Computed values

HSE06+D3 run on LuCd4O(BO3)3 [Cm] finished: volume per atom = 11.5 Å^3/atom [experimental value: volume = 11.77 Å³/atom (293 K, diffraction)]
SCAN run on C15 ZrZn₂ finished: a-axis length = 7.309 angstrom [experimental value: a = 7.397 Å (diffraction)]
RPBE run on smithsonite (ZnCO3) [R-3c] finished: volume per atom = 10.2 Å^3/atom [experimental value: volume = 9.39 Å³/atom (diffraction)]
LAK run on MgCr₂O₄ [Cmcm, #63] finished: single-crystal elastic constant C33 = 381 GPa, single-crystal elastic constant C44 = 136 GPa, single-crystal elastic constant C66 = 103 GPa